Calculated properties

GaAlAsSb (R3m), -2% uniaxial strain along [0001] | SCAN | computed minimum direct energy gap 0.770 eV
Y2Al3BN6 (P3m1, No. 156), at the lattice parameters of Sc2Al3BN6 | r²SCAN | computed minimum direct energy gap 1.941 eV
wurtzite Si0.5Ge0.5 (P63mc, No. 186), at 4 GPa | GW (G₀W₀@LDA) | computed minimum direct energy gap 1.107 eV
ordered Ge0.5Sn2.5N4 (F-43m, No. 216), ε = +3% along [001], all other strain components zero | GGA-PBEsol (remark: doubtful: the gap is so narrow that the bands may be crossed or inverted) | computed minimum direct energy gap 0.060 eV
Hf2N2O (C2/c), -3% biaxial strain in the (001) plane | HSE06 | computed minimum direct energy gap 3.274 eV
AgI (F-43m, No. 216) | HSE06@PBE | computed minimum direct energy gap 2.427 eV [experimental value: band gap = 2.8 eV (zincblende)]
InSbSe2Te, 2D sheet | HSE06 | computed minimum direct energy gap 1.539 eV
MgSn5O6, 2D sheet | HSE06@PBE | computed minimum direct energy gap 3.685 eV
Sr2BiTaO6 (R-3, No. 148) | GGA-PBEsol | computed minimum direct energy gap 2.402 eV
KInP2S7 (C2, No. 5), -1.5% (001) biaxial strain | GGA-PBEsol | computed minimum direct energy gap 2.019 eV
La2Sc2InGa2N7 (Imm2) | HSE06 | computed minimum direct energy gap 1.540 eV
Zn2GeO4 (I-42d), on the lattice of Zn2SiO4 | HSE06@PBE | computed minimum direct energy gap 4.058 eV [experimental value: unstrained Zn2GeO4 (R-3): band gap = 4.68 eV]
HfZrSi2O8 (I-4m2, No. 119) | HSE06 | computed minimum direct energy gap 6.828 eV
Na3Cl2Br (P-6m2, No. 187), +3% (0001) biaxial strain | PBE+D3(BJ) | computed minimum direct energy gap 4.002 eV
SrZrO3 (Imma), -1.6% biaxial strain in the (001) plane | GGA-PBEsol | computed minimum direct energy gap 3.567 eV
HfGeN2 (C2/m, No. 12) | GGA-PBE | computed minimum direct energy gap 1.408 eV
Pt4Se3S3Te2, sheet | HSEsol | computed minimum direct energy gap 1.016 eV
GeBi2Se2Te2 (Imm2, No. 44) | TASK | computed minimum direct energy gap 0.421 eV
LiF, ε = +1% along [001], all other strain components zero | GGA-PBEsol | computed minimum direct energy gap 9.022 eV [experimental value: unstrained LiF (Fm-3m): band gap = 14.2 eV]
Li5PS4Cl2 (Amm2) | HSE06@PBE | computed minimum direct energy gap 4.010 eV
BiIn2GaO6 (R3, No. 146) | revTPSS | computed minimum direct energy gap 2.386 eV
39R-SiC, -1.5% (11-20) biaxial strain | GFN1-xTB (tight binding) | computed minimum direct energy gap 2.929 eV [experimental value: unstrained SiC (3C, F-43m): smallest direct gap = 6.0 eV (298 K)]
Mg2GeSiN4 (Pc, No. 7), uniaxial strain ε = +2.25% along [100] | GGA-PBEsol | computed minimum direct energy gap 3.762 eV
ordered Hf0.5Zr0.5O2 (P21/m, No. 11) | GGA-PBEsol | computed minimum direct energy gap 4.315 eV